First-principles data

1. tetragonal Pb2ZrTiO6 (I4mm, #107): HSE06 n-type Fermi surface complexity factor Nv*K* from HSE06 1.1, me* (HSE06, lightest direction) 0.25 m_0, largest principal electron effective mass (HSE06) 0.48 m_0, smallest HSE06-calculated vertical energy difference between the electron band and the next band near the CB edge 0.32 eV, assured Fermi surface complexity factor for electrons from HSE06 1.1, assured electron density-of-states effective mass (HSE06) 0.38 m_0
2. monoclinic LiBeN (P21/c, #14): r²SCAN crystallographic density Dx 1.97 g/cc, signed distance to the hull of all other phases (positive above) -84 meV per atom, cohesive energy per atom 4.39 eV/atom
3. TlLa2I2 (R-3m): r2SCAN+rVV10 magnetic moment per atom 0.00 μB per atom
4. trigonal FeVTe2 (P-3m1, #164): r²SCAN E_f -0.27 eV/atom
5. hexagonal CsTbS2 (P63/mmc, #194): an optimally tuned hybrid (PBE-based) (remark: 4f levels left out) excess of the minimum direct energy gap over Eg as predicted by the optimally tuned hybrid 0.66 eV, tuned short-range Hartree–Fock exchange fraction 32.9 %, spread of the WF selected for tuning 2.79 Å²
6. monoclinic Sr3WO6 (P21/c, #14), gap: HSE06, wavelength: 589, thickness: 500: r2SCAN with independent particles and HSE06's gap polarization anisotropy of the absorption onset 0.12 eV, absorption coefficient at 589 nm 0.00 per μm, photovoltaic efficiency limit for an absorber thickness of 500 nm 0.0 %, IPA optical dielectric constant 3.93, Abbe's number 28.3
7. NbPd6Zn (P4/mmm): r²SCAN magnetic moment per atom 0.00 μB per atom
8. rhombohedral SbSiTe3 (R-3, #148): r²SCAN crystallographic density Dx 5.18 g/cc, signed distance to the hull of all other phases (positive above) -22 meV per atom, cohesive energy per atom 2.95 eV/atom
9. L12 Zr3Al, (100) surface plane: r²SCAN specific surface energy 1.79 J/m²
10. cubic ordered Mg0.75Cd0.25Se (P-43m, #215): HSE06 calculated energy band gap 2.98 eV
11. orthorhombic Zn2PN3 (Cmc21, #36): r2SCAN+rVV10 calculated minimum direct band gap 3.85 eV
12. rhombohedral Sr2BiSbO6 (R-3, #148): r²SCAN crystallographic density Dx 6.75 g/cc, signed distance to the hull of all other phases (positive above) 19 meV per atom, cohesive energy per atom 4.77 eV/atom
13. orthorhombic Ba3PdAs2 (Pnma, #62), (301) surface plane: r²SCAN specific surface energy 0.53 J/m²
14. monoclinic Cu4Al3 (Pm, #6): r²SCAN magnetic moment per atom 0.00 μB per atom
15. trigonal CsCu3O2 (P-3m1, #164), (0001) surface plane: r2SCAN+rVV10 specific surface energy 0.39 J/m²
16. CuAuInAlSe4 (I-4), (100) surface: r2SCAN+rVV10 specific surface energy 0.71 J/m²
17. orthorhombic Cs2HfSe3 (Cmcm, #63), (201) surface plane: r2SCAN+rVV10 specific surface energy 0.32 J/m²
18. trigonal Hf2NbMn8Al (P3m1, #156), (11-20) surface plane: r²SCAN specific surface energy 2.04 J/m²
19. orthorhombic Pr2Ni2Sn (Immm, #71), (112) surface plane: RPBE Ead of H using RPBE -0.50 eV, RPBE-calculated adsorption energy E_ads for NH2 -0.63 eV, E_ads(H) − E_ads(NH2) (RPBE) 0.13 eV
20. In3AsTe3 (Cm), (511) surface: r2SCAN+rVV10 specific surface energy 0.51 J/m²
21. defect chalcopyrite CoGa2S4: r2SCAN+rVV10 average volume per atom 20.3 Å³/atom
22. tetragonal GeS2 (I-42d, #122): r²SCAN average volume per atom 24.3 Å³/atom [experiment: volume 22.88 Å³/atom (diffraction)]
23. Pa3Sb4 (I-43d): r2SCAN+rVV10 largest atomic magnetic moment 0.85 μ_B, μ_0M_s 0.18 T, modulus of the electron spin polarization P(EF) 97 %, FM stabilisation energy against the most favourable competing order 6 meV per magnetic atom
24. monoclinic Y2(CN2)3 (C2/m, #12), Cu interstitial defect: r²SCAN (remark: in a cell of 22 atoms, may include the filling of a band) binding energy for single-Cu insertion -2.35 eV